At the PBEsol level, GaGeSb [P$\bar{3}$m1] shows a bulk modulus B$_0$ of 54 GPa.

According to PET-OMAD-S (machine-learned potential), Mg$_2$Pd$_3$Sb [P$\bar{3}$m1] has a bulk modulus B$_0$ of 111 GPa.

According to PBEsol, Y$_4$RuCu$_3$ [P4/mmm] has a bulk modulus B$_0$ of 86 GPa.

At the PET-OMAD-S (machine-learned potential) level, ordered NaAgBr$_{1.5}$I$_{0.5}$ [P4/mmm] shows a bulk modulus B$_0$ of 33 GPa.

According to PET-MAD-S 1.6 (machine-learned potential), ordered Cd$_{0.25}$Hg$_{0.75}$Se$_{0.25}$Te$_{0.75}$ [R3m] has a bulk modulus B$_0$ of 40 GPa.

At the PBEsol level, ordered Mg$_{0.4}$Cd$_{0.6}$Te [I$\bar{4}$m2] shows a bulk modulus B$_0$ of 39 GPa.

At the PBEsol level, ordered Mg$_{0.2}$Zn$_{0.8}$S [I$\bar{4}$m2] shows a bulk modulus B$_0$ of 74 GPa.

At the PBEsol level, Ba$_4$Tl$_3$InBi$_2$As$_2$ [Cm] shows a bulk modulus B$_0$ of 32 GPa.

According to PBEsol, RbLiTeBr$_6$ [P312] has a bulk modulus B$_0$ of 11 GPa.

At the MACE-MPA-0+D3(BJ) (machine-learned potential) level, ZnGa$_2$GeO$_6$ [P$\bar{3}$m1] shows a bulk modulus B$_0$ of 81 GPa.

At the SevenNet-0 (machine-learned potential) level, Ca2SiO4 [Pbam] shows a bulk modulus B$_0$ of 127 GPa. In the lab, Ca2SiO4 (P21/c) shows a bulk modulus of 103 GPa (powder).

At the rVV10 level, MnGe2I6 [C2/m] shows a bulk modulus B$_0$ of 20 GPa.

At the LDA level, CuAu-type copper thiogallate shows a bulk modulus B$_0$ of 97 GPa. Experimentally, CuGaS2 (chalcopyrite, I-42d) has a bulk modulus of 97 GPa.

According to PBEsol, TaMo$_5$Pt$_2$ [P$\bar{4}$m2] has a bulk modulus B$_0$ of 274 GPa.

At the PET-OMat-S (machine-learned potential) level, Y$_2$PdAuAl$_4$ [Amm2] shows a bulk modulus B$_0$ of 93 GPa.

According to HSE06, HfNiSi [P4/nmm] has a bulk modulus B$_0$ of 172 GPa.